Simulation summary

compound & space group & system & method & remark & result & measured \\
\hline
Al2CuIr & P63mc & uniaxial strain ∥ [1-100]: +2.4% & PBEsol & - & N(E) within ~0.2 eV of EF 0.418 states/eV per atom; strain energy per atom 5.221 meV atom⁻¹; σ_uniaxial (tensile > 0) 4.690 GPa & - \\
GeSi7C7Sn & P3m1 & +1% uniaxial strain along [0001] & PBEsol & - & mean atomic volume 12 Å3/atom & - \\
hafnium silicate (HfSiO4) & F-43m & - & PBE & - & formation energy -3.1 eV per atom & HfSiO4 (hafnon (zircon structure), I41/amd): formation enthalpy -2050.6 kJ/mol (298 K, drop solution calorimetry) \\
Br12Cs4InNb & R-3m & - & PBE & - & lattice parameter a 7.997 Å; lattice constant c 39.26 Å; density 3.890 g cm⁻³; average nearest-neighbor distance 2.865 Å; shortest Br–neighbor distance in the first coordination shell 2.547 Å; maximum first-shell bond length around bromine 2.733 Å & - \\
Ag2BrPPb & Cmmm & - & r²SCAN & - & formation energy 0.0 eV per atom & - \\
GaN3Sc2 & Immm & at 10 GPa & PBEsol & - & computed lowest direct bandgap 1.657 eV & - \\
titanium nitride (TiN) & I4/mmm & - & PBE+D3(BJ) & - & mean atomic volume 11 Å3/atom & TiN (Fm-3m): volume 9.51 Å³/atom (diffraction) \\
GaInO3 & R3m & lattice fixed to that of InAlO3 & SCAN & doubtful & N(E) within ~0.2 eV of EF 0.093 states/eV per atom & - \\
AsNPbV & P3m1 & - & r2SCAN+rVV10 & - & total magnetic moment per atom 0.3 μB/atom & - \\
ordered In0.5Al0.5Sb & R3m & shear strain of +4.5% between the [1-100] and [0001] directions & PBE & - & lowest zone-center optical phonon frequency (negative if imaginary) 39.55 1/cm & - \\
ordered CdSe0.5S0.5 & P-4m2 & - & rev-vdW-DF2 & - & bulk modulus B0 51 GPa & - \\
Fe2O6PbSr & P4/mmm & at 8 GPa & MACE-MPA-0 (machine-learned potential) & - & mean atomic volume 12 Å3/atom & - \\
NbVN2 & P3m1 & +1% biaxial strain in the (0001) plane & PBE & - & mean atomic volume 10 Å3/atom & - \\
CaCl4Zn & - & two-dimensional structure & revPBE+D3 & - & electron affinity 3.7 eV & - \\
Hf3Ta & Pmm2 & - & PBEsol & - & N(E) within ~0.2 eV of EF 1.105 states/eV per atom; average Fermi velocity 3.119 10⁵ m/s & - \\
Ca2F14Ni3Sr2 & P-62m & - & PBE+U & - & mean atomic volume 13 Å3/atom & - \\